DFT results

Task: estimate the DSH result for Cd<sub>Zn</sub><sup>×</sup> (site 4 of 4) in Cd1 Mg3 S8 Zn4 in P3m1, no. 156 (64 atoms per supercell).
Answer: computed maximum bandgap in the neighbourhood of the Fermi energy 3.623 eV and computed E<sub>LUMO</sub> − E<sub>HOMO</sub> 3.623 eV

Task: estimate the DFT (r2SCAN) result for Re<sub>Nb</sub> in monoclinic AlNbO<sub>4</sub> in C2/m, no. 12 (1 out of 6) (remark: doubtful).
Answer: computed maximum bandgap in the neighbourhood of the Fermi energy 2.236 eV

Q: What does N12 give for O substituting for S (site 3 of 3) in AgCd2GaS4 in Pmn21 (1 in 16)?
A: The computed maximum bandgap in the neighbourhood of the Fermi energy is 1.281 eV and the computed E<sub>LUMO</sub> − E<sub>HOMO</sub> is 1.281 eV.
Measurements on undoped AgCd2GaS4 (Pmn21) find a band gap of 2.15 eV (300 K).

Task: estimate the r2SCAN+D3(BJ) result for Te<sub>I</sub> (next to 2 Cd) in Cd1 I4 Zn1 in P-4m2, no. 115 (1 out of 16).
Answer: computed maximum bandgap in the neighbourhood of the Fermi energy 1.570 eV and computed E<sub>LUMO</sub> − E<sub>HOMO</sub> 0.532 eV

Q: What does DFT (PBEsol) give for B<sub>C</sub> (site 2 of 4) in C4 N3 Na1 in P-1, no. 2 (3.12% B doping)?
A: The computed maximum bandgap in the neighbourhood of the Fermi energy is 3.124 eV and the computed E<sub>LUMO</sub> − E<sub>HOMO</sub> is 0.147 eV.

Task: estimate the hybrid DFT (HSE06) result for Cd3 Hg3 Se1 Te5 in P1, no. 1.
Answer: computed maximum bandgap in the neighbourhood of the Fermi energy 0.432 eV and computed E<sub>LUMO</sub> − E<sub>HOMO</sub> 0.432 eV

Q: What does hybrid DFT (HSE06) give for Ag substituting for In in CdIn2O4 in I41/amd (1 in 8)?
A: The computed maximum bandgap in the neighbourhood of the Fermi energy is 1.499 eV, the computed E<sub>LUMO</sub> − E<sub>HOMO</sub> is 1.499 eV, the total magnetic moment per cell is 1.999 μB and the largest on-site spin moment is 0.718 μB.

Q: What does r2SCANh give for I6 In2 Rb1 Y1 in R3, no. 146?
A: The computed maximum bandgap in the neighbourhood of the Fermi energy is 3.252 eV and the computed E<sub>LUMO</sub> − E<sub>HOMO</sub> is 3.252 eV.

Q: What does DFT (PBEsol) give for In<sub>Ge</sub> (site 1 of 3) in Ge5 Ni2 Pt3 Ti5 in C2, no. 5 (1 out of 10)?
A: The computed maximum bandgap in the neighbourhood of the Fermi energy is 0.657 eV and the computed E<sub>LUMO</sub> − E<sub>HOMO</sub> is 0.000 eV.

Q: What does hybrid DFT (HSE06) give for Fe<sub>Si</sub> in Cd1 Cu2 S4 Si1 in Pmn2<sub>1</sub>, no. 31 (1 out of 4) (remark: doubtful: the run may have ended in a false, metastable or unconverged electronic or spin state)?
A: The computed maximum bandgap in the neighbourhood of the Fermi energy is 1.512 eV and the computed E<sub>LUMO</sub> − E<sub>HOMO</sub> is 0.000 eV.
Experimentally, undoped Cd1 Cu2 S4 Si1 (wurtz-stannite, Pmn21) has a band gap of 2.45 eV (300 K, indirect).

Q: What does hybrid DFT (HSE06) give for Zn<sub>Ga</sub> in Ga2 O7 Si2 in C2/m, no. 12 (1 out of 8)?
A: The computed maximum bandgap in the neighbourhood of the Fermi energy is 5.262 eV, the computed E<sub>LUMO</sub> − E<sub>HOMO</sub> is 0.000 eV, the total magnetic moment per cell is 1 μB and the largest on-site spin moment is 0.129 μB.

Q: What does hybrid DFT (HSE06) give for Ge<sub>Sn</sub> in Ag2 Fe1 S4 Sn1 in Fmm2, no. 42 (1 out of 4)?
A: The computed maximum bandgap in the neighbourhood of the Fermi energy is 1.484 eV, the computed E<sub>LUMO</sub> − E<sub>HOMO</sub> is 1.484 eV, the total magnetic moment per cell is 0.000 μB and the largest on-site spin moment is 3.401 μB.

Q: What does hybrid DFT (HSE06) give for O<sub>N</sub> (site 2 of 5) in Al2 Ga3 N8 Sc3 in C2/m, no. 12 (1 out of 24)?
A: The computed maximum bandgap in the neighbourhood of the Fermi energy is 2.995 eV and the computed E<sub>LUMO</sub> − E<sub>HOMO</sub> is 0.000 eV.

Q: What does DSH give for HNiOF in R3m?
A: The computed maximum bandgap in the neighbourhood of the Fermi energy is 7.030 eV, the computed E<sub>LUMO</sub> − E<sub>HOMO</sub> is 7.030 eV and the largest on-site spin moment is 1.824 μB.

Q: What does RS-DDH give for Se<sub>S</sub><sup>×</sup> (site 1 of 4) in S8 Se2 Sn5 in P-3m1, no. 164 (45 atoms per supercell)?
A: The computed maximum bandgap in the neighbourhood of the Fermi energy is 1.618 eV and the computed E<sub>LUMO</sub> − E<sub>HOMO</sub> is 1.618 eV.
As measured, undoped SnS1.6Se0.4 (alloy, P-3m1) has a band gap of 1.9 eV (300 K, piezoreflectance).

Task: estimate the RS-DDH result for Mg1 O4 Sn2 Zn1 in Pm, no. 6.
Answer: computed maximum bandgap in the neighbourhood of the Fermi energy 2.500 eV and computed E<sub>LUMO</sub> − E<sub>HOMO</sub> 2.500 eV

Q: What does hybrid DFT (HSE06) give for Y<sub>Ca</sub> in Ca1 Cu3 O4 in Cmmm, no. 65 (1 out of 4) (remark: doubtful: the moment doesn't fit the electron count, so bands are partly filled on this k-mesh)?
A: The computed maximum bandgap in the neighbourhood of the Fermi energy is 2.128 eV, the computed E<sub>LUMO</sub> − E<sub>HOMO</sub> is 0.000 eV, the total magnetic moment per cell is 4.5 μB and the largest on-site spin moment is 0.632 μB.

Task: estimate the hybrid DFT (HSE06) result for Hf<sub>i</sub><sup>×</sup> in Cu1 Hf1 Se3 Tl1 in Cmcm, no. 63 (36 atoms per supercell).
Answer: computed maximum bandgap in the neighbourhood of the Fermi energy 0.888 eV

Task: estimate the SCAN+rVV10 result for YSc3In2N6 in P-3m1.
Answer: computed maximum bandgap in the neighbourhood of the Fermi energy 1.283 eV and computed E<sub>LUMO</sub> − E<sub>HOMO</sub> 1.283 eV

Q: What does hybrid DFT (HSE06) give for Al5 As2 Ga2 P5 in Cm, no. 8?
A: The computed maximum bandgap in the neighbourhood of the Fermi energy is 2.039 eV and the computed E<sub>LUMO</sub> − E<sub>HOMO</sub> is 2.039 eV.

Task: estimate the HISS result for Er substituting for Sn in stannite Cu2CdSnS4 in I-42m (1 in 4).
Answer: computed maximum bandgap in the neighbourhood of the Fermi energy 1.658 eV and computed E<sub>LUMO</sub> − E<sub>HOMO</sub> 0.000 eV
Experimentally, undoped Cu2CdSnS4 (tetragonal, I-42m) has a band gap of 1.4 eV.

Q: What does DFT (PBEsol) give for v<sub>Te</sub><sup>×</sup> (site 8 of 8) in Cd1 Te8 Zn7 in P3m1, no. 156 (48 atoms per supercell)?
A: The computed maximum bandgap in the neighbourhood of the Fermi energy is 1.000 eV and the computed E<sub>LUMO</sub> − E<sub>HOMO</sub> is 1.000 eV.

Task: estimate the HISS result for v<sub>Br</sub><sup>×</sup> (site 2 of 2) in Br6 Mn1 Na2 Pb1 in R3, no. 146 (30 atoms per supercell).
Answer: computed maximum bandgap in the neighbourhood of the Fermi energy 2.428 eV, computed E<sub>LUMO</sub> − E<sub>HOMO</sub> 1.501 eV, total magnetic moment per cell 14 μB and largest on-site spin moment 4.690 μB

Task: estimate the hybrid DFT (HSE06) result for Ru<sub>Rh</sub> in As1 Rh1 S1 in Pca2<sub>1</sub>, no. 29 (1 out of 8).
Answer: computed maximum bandgap in the neighbourhood of the Fermi energy 1.766 eV and computed E<sub>LUMO</sub> − E<sub>HOMO</sub> 0.000 eV
As measured, undoped As1 Rh1 S1 (phase not stated) has a band gap of 1.2 eV.

Task: estimate the DFT (r2SCAN) result for K<sub>Cs</sub> in Cs1 S1 Sn1 Te2 in P-1, no. 2 (12.5% K doping).
Answer: computed maximum bandgap in the neighbourhood of the Fermi energy 1.107 eV and computed E<sub>LUMO</sub> − E<sub>HOMO</sub> 1.107 eV

Task: estimate the hybrid DFT (HSE06) result for Si<sub>S</sub> (site 2 of 3) in enargite-type Cu<sub>3</sub>PS<sub>4</sub> (1 out of 16).
Answer: computed maximum bandgap in the neighbourhood of the Fermi energy 0.595 eV and computed E<sub>LUMO</sub> − E<sub>HOMO</sub> 0.462 eV

Task: estimate the HISS result for Sb substituting for Bi in LaSc2BiO6 in Pmm2 (1 in 4).
Answer: computed maximum bandgap in the neighbourhood of the Fermi energy 4.901 eV and computed E<sub>LUMO</sub> − E<sub>HOMO</sub> 4.901 eV

Task: estimate the r2SCAN+D3(BJ) result for Bi<sub>Y</sub> in Ca1 O4 Y2 in Cmcm, no. 63 (1 out of 8).
Answer: computed maximum bandgap in the neighbourhood of the Fermi energy 2.912 eV and computed E<sub>LUMO</sub> − E<sub>HOMO</sub> 2.912 eV

Q: What does DFT (PBEsol) give for Bi1 O4 Te1 in P1, no. 1?
A: The computed maximum bandgap in the neighbourhood of the Fermi energy is 2.310 eV and the computed E<sub>LUMO</sub> − E<sub>HOMO</sub> is 2.310 eV.

Task: estimate the HISS result for Li4 Np1 O5 in I4/m, no. 87 (remark: doubtful).
Answer: computed maximum bandgap in the neighbourhood of the Fermi energy 4.739 eV

Q: What does HSEsol give for Ba2 I1 Na1 O6 in I4/mmm, no. 139?
A: The computed maximum bandgap in the neighbourhood of the Fermi energy is 4.250 eV and the computed E<sub>LUMO</sub> − E<sub>HOMO</sub> is 4.250 eV.

Q: What does DD-PBE0 give for a neutral O vacancy (site 1 of 4) in ScAgV2O7 in C2 (33-atom cell)?
A: The computed maximum bandgap in the neighbourhood of the Fermi energy is 3.522 eV and the computed E<sub>LUMO</sub> − E<sub>HOMO</sub> is 3.522 eV.